DFT results

K2Mn3S4 [C222] by r2SCAN meta-GGA → energy of bipolar splitting 0.33 eV
LiErO2 [I4/mcm] by HSE06 hybrid DFT (remark: 4f levels left out) → theoretical band gap 2.8 eV
Gd2S3-type Y2O3 by r2SCAN meta-GGA → theoretical density 5.86 g/cm³, energy above the convex hull of competing phases 101 meV per atom, crystal binding energy relative to isolated atoms 7.12 eV atom⁻¹ [measured: Y2O3 (Ia-3): cohesive energy 7.21 eV per atom (with the zero-point motion left in, extrapolated to 0 K, from enthalpies of formation and atomisation); Y2O3 (cubic, Ia-3): density 5.03 g/cm³ (X-ray density)]
ZrPH [P63/mmc] by GGA-PBE → theoretical density 5.25 g/cm³, energy above the convex hull of competing phases 19 meV per atom, crystal binding energy relative to isolated atoms 4.92 eV atom⁻¹, DOS(EF) 0.02 per eV per atom
NaPtPb [Pnma] by r2SCAN meta-GGA → theoretical density 10.22 g/cm³, crystal binding energy relative to isolated atoms 3.54 eV atom⁻¹, DOS(EF) 0.441 per eV per atom
Sr3Al2As4 [C2/c] by HSE06 hybrid DFT → theoretical band gap 1.8 eV
NiMoF6 [Fm-3m] by r2SCAN meta-GGA → V/N 15 Å³ per atom
CoAl2CrO6 [R3] by GGA-PBE → maximum local magnetic moment 2.32 Bohr magnetons, volume magnetization μ0M 0.39 T, FM stabilisation energy against the most favourable competing order 2.6 meV per magnetic atom
FeNiBe2 [P4/mmm] by r2SCAN meta-GGA → compression modulus 169 GPa
La2MgNi3 [P63/mmc] by r2SCAN meta-GGA → theoretical density 7.19 g/cm³, energy above the convex hull of competing phases 109 meV per atom, crystal binding energy relative to isolated atoms 4.07 eV atom⁻¹, DOS(EF) 0.57 per eV per atom
Mn3O4 [Cmcm] by r2SCAN meta-GGA → formation enthalpy -2.0 eV atom⁻¹ [measured: Mn3O4 (I41/amd): formation enthalpy -1388.5 kJ/mol, or -2.0559 eV/atom (298 K)]
Li11Co2N7 [P1] by r2SCAN meta-GGA → maximum local magnetic moment 0.06 Bohr magnetons, volume magnetization μ0M 0.00 T, FM stabilisation energy against the most favourable competing order 1 meV per magnetic atom
B2 YRh [Pm-3m] by GGA-PBE → compression modulus 109 GPa
Tl2HgO2 [C2221] by r2SCAN+rVV10 → compression modulus 29 GPa
Mn3Fe2Ti3O12 [P1] by r2SCAN+U → maximum local magnetic moment 4.13 Bohr magnetons, volume magnetization μ0M 0.00 T, FM stabilisation energy against the most favourable competing order -82.6 meV per magnetic atom
Fe2O(AsO4) [I41/amd] by r2SCAN meta-GGA → V/N 12 Å³ per atom